First-principles data

## MgCu2GeTe4 (space group I-42m)
MACE-MPA-0 (machine-learned potential) results
remark: without LO-TO splitting
highest zone-center phonon: 230 cm-1

## ordered Sc₀.₂Al₀.₄Ga₀.₄N (space group No. 160)
GGA-PBEsol results
remark: without LO-TO splitting
highest zone-center phonon: 777 cm-1

## GeSi7 (space group P-4m2), +4.5% biaxial strain in the (001) plane
GGA-PBEsol results
remark: without LO-TO splitting
highest zone-center phonon: 462 cm-1

## chalcostibite copper antimony disulfide, +3.6% uniaxial strain along [100], other dimensions held
HSE results
remark: without LO-TO splitting
highest zone-center phonon: 342 cm-1
experiment: CuSbS2 (chalcostibite, Pnma): highest zone-centre phonon 335 cm⁻¹ (film, Raman)

## W2S3Te (space group P3m1), +2% uniaxial strain along [11-20]
PET-OMat-S+D3(BJ) (machine-learned potential) results
remark: without LO-TO splitting
highest zone-center phonon: 420 cm-1

## SiHF3 (space group Cmc21), at 3 GPa
rVV10 results
remark: without LO-TO splitting
highest zone-center phonon: 2369 cm-1

## AlGa₂NAs₂ (space group No. 44)
SevenNet-l3i5 (machine-learned potential) results
remark: without LO-TO splitting
highest zone-center phonon: 474 cm-1

## NiAs-type titanium monosulfide
DFT-LDA results
remark: without LO-TO splitting
highest zone-center phonon: 372 cm-1

## Zr₃SiSe (space group No. 63)
GGA-PBEsol results
remark: without LO-TO splitting
highest zone-center phonon: 358 cm-1

## ScInS3 (space group P21/m)
PET-OMat-S+D3(BJ) (machine-learned potential) results
remark: without LO-TO splitting
highest zone-center phonon: 363 cm-1

## ZrTi2ZnIn2 (space group I4/mmm)
GGA-PBEsol results
remark: without LO-TO splitting
highest zone-center phonon: 255 cm-1

## Ge5S2Se3 (space group I4/mmm)
GGA-PBEsol results
remark: without LO-TO splitting
highest zone-center phonon: 212 cm-1